Q: What does PBEsol give for orthorhombic ordered In<sub>0.5</sub>Al<sub>0.5</sub>SbP<sub>1.5</sub>As<sub>0.5</sub> in Amm2, orthorhombic?
A: The density is 4.882 g/cm³, the mean distance to the nearest neighbour is 2.524 Å, the lattice constant a is 3.877 Å, the lattice constant b is 8.677 Å, the lattice constant c is 11.19 Å and the mean distance from In to its 4 nearest neighbours is 2.640 Å.

Q: What does MACE-MPA-0 (machine-learned potential) give for NbRuNiCu in Pmmm?
A: The shear modulus (Hill average) is 93.30 GPa, the Young's modulus (Hill average) is 246.9 GPa, the Poisson's ratio (Hill average) is 0.323, the longitudinal speed of sound in a polycrystal is 6.077 km/s, the transverse speed of sound in a polycrystal is 3.106 km/s and the elastic Debye temperature is 434.3 K.

Task: estimate the r²SCAN+D3(BJ) result for tetragonal SeTa<sub>2</sub> in P4/nmm, tetragonal ((001)-plane biaxial strain: +1%).
Answer: volume 18.9 Å³/atom
When unstrained SeTa2 (P4/nmm) is measured, the volume is 18.67 Å³/atom (diffraction).

Q: What does r2SCAN give for hexagonal Ge<sub>2</sub>TiW in P-6m2, hexagonal?
A: The density of states within about 0.2 eV of the Fermi level is 0.506 states/eV per atom, the mean Fermi velocity is 4.382 10⁵ m/s, the Drude plasma energy (mean over directions) is 4.782 eV, the Drude plasma energy (in the basal plane) is 5.237 eV, the Drude plasma energy (along c) is 3.710 eV and the resistivity times mean free path, ρλ (mean over directions) is 12.46 10⁻¹⁶ Ω m².

Q: What does OFR2 give for tetragonal Ni<sub>2</sub>ScSi<sub>2</sub> in I4/mmm, tetragonal?
A: The density of states within about 0.4 eV of the Fermi level is 0.653 states/eV per atom.

Q: What does SOGGA11 give for hexagonal C<sub>2</sub>GaMo<sub>3</sub> in P6<sub>3</sub>/mmc, hexagonal (using the V<sub>3</sub>GaC<sub>2</sub> cell parameters)?
A: The density of states within about 0.4 eV of the Fermi level is 0.632 states/eV per atom.

Task: estimate the PET-MAD-S 1.6 (machine-learned potential) result for cubic Al<sub>3</sub>Ti ((001) biaxial strain, ε<sub>∥</sub> = +1%, ε<sub>⊥</sub> = 0).
Answer: lowest optical phonon at the zone centre (negative if imaginary) 272.9 cm⁻¹

Q: What does SCAN+rVV10 give for trigonal ordered Cd<sub>0.5</sub>Zn<sub>0.5</sub>Se<sub>0.5</sub>Te<sub>0.5</sub> in P3m1, trigonal?
A: The volume is 28.1 Å³/atom.